Simulation summary

[r²SCANh] M'-YTaO4 (space group P2/c): cell volume per atom = 12.2 Å³ per atom [lab value: volume 12.25 Å³/atom (diffraction)]
[r²SCANh] Li2Mg2Zr2Ir2Sn3 (space group #156), no spin: ΔHf = -0.63 eV atom⁻¹
[r2SCAN] Hf4TaMo7 (space group #166): ρ = 11.95 g cm⁻³, formation energy with respect to competing phases = -11 meV/atom, E_coh = 6.24 eV atom⁻¹, DOS at the Fermi level = 0.51 per eV per atom
[r2SCAN] (010)-oriented ordered Hf1.5Zr1.5N4 surface (space group #59): ionization potential = 5.26 eV
[r2SCAN] Sc4TiC4 (space group #12) (remark: the magnetic order is undecided): maximum magnetic moment on an individual atom = 0.03 μB, μ0M = 0.03 T, absolute DOS spin polarization at EF = 66 %
[Meep, on r²SCAN] Sc6HfTa2C6N3 (space group C2/m): 248 nm extinction ratio as a wire-grid polarizer = 43.0 dB, WGP transmission T (λ = 248 nm) = 43 %
[isotropic Eliashberg theory in r²SCAN] AlB2-type ScB2 (space group P6/mmm), spin-orbit: if heavy: isotropic Eliashberg Tc = 0.1 K
[r2SCAN] Ba10Au5Al (space group #42): net spin moment = 0.00 μ_B/atom
[r²SCAN+rVV10, from the optical spectrum] InSb4Te7 (space group #164): Drude plasma energy ħω_p = 1.46 eV
[r2SCAN] Ir3Ge2 (space group #164): elastic shear modulus = 75 GPa, elastic modulus = 203 GPa
[HSE06] Tl8Al6Si6O24ClF (space group #195), temperature: 300: HSE06 κph(300 K) along the crystallographic c axis from the Peierls–Boltzmann equation = 1.18 W m⁻¹ K⁻¹
[r²SCAN+D4] Y2C electride (space group R-3m), (0001) surface: γ_surf = 0.93 J m⁻²
[phonons alone in r²SCAN, at 300 K] YHF (space group #129), spin-orbit: if heavy: phonon-limited electrical resistivity at 300 K (r2SCAN, including any spin-orbit correction) = 29.53 micro-ohm cm, electron mean free path λ at 300 K (r2SCAN, with any SOC correction) = 6.9 nm
[r2SCAN] ordered Hg0.5Zn0.5S (space group #160): r2SCAN-BTE phonon thermal conductivity at 300 K, maximised over all directions = 2.00 W m⁻¹ K⁻¹
[r²SCAN+rVV10] K5Ge2Se5 (space group #2): net spin moment = 0.00 μ_B/atom
[r2SCAN] (010)-oriented BaIn4Se7 surface (space group #7): γ_surf = 0.39 J m⁻²
[r²SCAN, from the Fermi surface] Hf2BN (space group #63): directionally averaged Drude plasma energy = 4.28 eV
[AMSET (on HSE06's bands)] BiSbS3 (space group #62): electron drift mobility in the photodiode = 53.1 cm²/Vs, photodiode hole mobility μh = 7.1 cm²/Vs
[ensemble Monte Carlo (on r²SCAN's valleys corrected by HSE06)] MgInAlS4 (space group #74), bands: hse06, direction: fastest, kelvin: 300, field: 100, length: 50: electron ⟨v⟩ over the first 50 nm travelled at F = 100 kV/cm = 2.29 10⁷ cm/s, electron drift mobility in the field direction from Monte Carlo simulation = 540 cm²/Vs
[r2SCAN] In2Ga3O7 (space group #12): ΔHf = -1.90 eV atom⁻¹
[HSE06] Ba10ThTe24 (space group #89): calculated band gap = 0.82 eV
[r2SCAN] Mg2Rh3Be (space group Cmmm): ρ = 7.58 g cm⁻³, E_coh = 4.38 eV atom⁻¹, DOS at the Fermi level = 0.554 per eV per atom
[HSE06] Hg2Ga4GeSiP8 (space group #6): calculated smallest direct band-gap energy Eg,dir = 1.93 eV, calculated E_gap with SO coupling = 1.90 eV, ρ = 5.08 g cm⁻³, formation energy with respect to competing phases = 10 meV/atom
[r2SCAN] ScTi2N3 (space group #71): ρph(300 K) along the best-conducting direction (r2SCAN, SOC-corrected where applicable) = 17.10 micro-ohm cm
[r2SCAN] NaPd2PtO6 (space group #65): cell volume per atom = 11.3 Å³ per atom
[AMSET without the carriers' screening of phonons (r²SCAN's bands fitted to HSE06's, with spin-orbit coupling)] ZnSiAsP (space group #24): μn at 900 K from AMSET = 85 cm²/Vs, maximum n-type power factor at 900 K (AMSET) = 46.5 μW/(cm K²), n-type Seebeck coefficient S (10¹⁹ cm⁻³, 900 K, AMSET) = -415 μV K⁻¹, maximum n-type thermoelectric figure of merit at 900 K for an assumed κL = 1.81, AMSET-calculated n-type mobility at 900 K along the axis with the second-highest mobility = 80 cm²/Vs, intrinsic electron–polar-phonon scattering rate at 900 K = 41.2 per ps
[r2SCAN] GeBrCl (space group P3m1): ρ = 3.60 g cm⁻³, formation energy with respect to competing phases = 61 meV/atom
[r2SCAN] KSnS2 (space group #166): width of the transparency window above the lowest plasmon = 1.16 eV, width of the photon-energy interval showing hyperbolic behaviour = 0.79 eV, chroma C* = 7, CIE 1976 lightness (L*) = 55, a* = -3, b* component in CIE L*a*b* color space = -7
[HSE06] scheelite LiLuF4, temperature: 300: lattice thermal conductivity along the most conductive direction at 300 K from the Boltzmann transport equation with HSE06 = 5.45 W m⁻¹ K⁻¹, mean phonon thermal conductivity κph at 300 K for isotopically pure material (Boltzmann transport, HSE06) = 4.80 W m⁻¹ K⁻¹, proportion of heat-carrying phonon scattering due to 4-phonon interactions at 300 K (Peierls-Boltzmann equation, HSE06 hybrid functional) = 6.0 %, MFP below which phonons contribute 50% of κ_lat at 300 K (HSE06, BTE) = 34.5 nm, lattice thermal conductivity κa at 300 K (Boltzmann transport, HSE06 hybrid functional) = 4.45 W m⁻¹ K⁻¹, lattice thermal conductivity κb at 300 K from HSE06 BTE calculations = 4.45 W m⁻¹ K⁻¹ [lab value: thermal conductivity 5 W/(m K) (in the basal plane, 300 K)]
[vdW-DF-cx] In2Sn2Te3 (space group R-3m): cell volume per atom = 31.2 Å³ per atom
[rev-vdW-DF2] Y3C12Sb2 (space group P-3m1): net spin moment = 0.00 μ_B/atom
[r2SCAN] LaY3O6 (space group #206): ΔHf = -3.80 eV atom⁻¹